Computed values

SrCaSi (Pnma), (001) surface, 9.1 Å film by PBE -> valence band maximum below the vacuum level 2.49 eV
alpha-AlHO2, (010) slab, 5.7 Å thick film by PBEsol -> valence band maximum below the vacuum level 7.25 eV
orthorhombic ordered W0.5Mo0.5Se2 (Pmmn, orthorhombic), ultrathin sheet, 2 layers thick by r²SCAN+rVV10 -> valence band maximum below the vacuum level 5.23 eV
trigonal CdPbSeTe (P3m1, trigonal), (11-20) slab, 11.6 Å thick film by PBE -> valence band maximum below the vacuum level 4.68 eV
tetragonal PbSe5Sn4 (I4/mmm, tetragonal), (100) slab, 4.2 Å thick film by LDA -> valence band maximum below the vacuum level 4.92 eV
monoclinic AlGa3N2P2 (Cm, monoclinic), (010) slab, 5.3 Å thick film by LDA -> valence band maximum below the vacuum level 5.55 eV
LiAlS2 (R3m), (11-20) surface, 11.3 Å film by r2SCAN -> valence band maximum below the vacuum level 6.23 eV
rhombohedral Bi2Se3 (R-3m), sheet, 1 layer by r²SCAN+rVV10 -> valence band maximum below the vacuum level 6.21 eV
MgTiO3, (0001) film, about 9 Å thick, with Sr for the outermost Mg by PBE -> valence band maximum below the vacuum level 2.82 eV
HfZrS2Se2 (Cm), sheet, 2 layers by r2SCAN (remark: doubtful) -> valence band maximum below the vacuum level 5.94 eV
rhombohedral ordered PbTe0.5S0.5 (R-3m, rhombohedral), (11-20) slab, 10.9 Å thick film by PBEsol -> valence band maximum below the vacuum level 4.47 eV
β-gallium(II) selenide, ultrathin sheet, 1L by PBEsol+D3(BJ)+SOC -> valence band maximum below the vacuum level 5.84 eV [measured: GaSe (phase not stated): ionisation energy 5.4 eV]
orthorhombic boron arsenide (BAs) (Fmm2, orthorhombic), ultrathin sheet, 3 layers thick by HSE06 -> valence band maximum below the vacuum level 4.94 eV
rhombohedral molybdenum(IV) sulfide, ultrathin sheet, 1L by revPBE -> valence band maximum below the vacuum level 5.87 eV [measured: MoS2 (2H monolayer, P63/mmc): ionisation energy 6.02 eV (monolayer, UPS)]
Janus SnSSe (P3m1), sheet, 2 layers by PBE0@PBE (remark: doubtful) -> valence band maximum below the vacuum level 7.26 eV
3R-MoTe2 (R3m), sheet, 2 layers by rVV10 (remark: doubtful) -> valence band maximum below the vacuum level 4.97 eV [measured: MoTe2 (P63/mmc): ionisation energy 4.9 eV ((0001) face, photoemission)]
orthorhombic GeSc2SeTe3 (Imm2, orthorhombic), (010) slab, 8.7 Å thick film by PBEsol -> valence band maximum below the vacuum level 4.50 eV
B4N3P (R-3m), sheet, 2 layers by r²SCAN+D3(BJ) -> valence band maximum below the vacuum level 6.23 eV
perovskite lanthanum scandate, (001) slab, 11.3 Å thick film by PBEsol -> valence band maximum below the vacuum level 5.57 eV
orthorhombic ordered Ga0.8Al0.2As (Imm2, orthorhombic), (100) slab, 4.0 Å thick film by HSE06@PBE -> valence band maximum below the vacuum level 5.70 eV
Ga6S5Se, ultrathin sheet by PBE (remark: doubtful) -> valence band maximum below the vacuum level 6.24 eV
orthorhombic ordered Cd0.2Hg0.8S (Imm2, orthorhombic), (100) slab, 8.3 Å thick film by LDA -> valence band maximum below the vacuum level 5.89 eV
GeP (C2/m), sheet, 2 layers by PBEsol+D3(BJ) -> valence band maximum below the vacuum level 4.95 eV
tetragonal Ge2Si (I-4m2, tetragonal), (100) slab, H-terminated 8.0 Å slab by PBE -> valence band maximum below the vacuum level 4.57 eV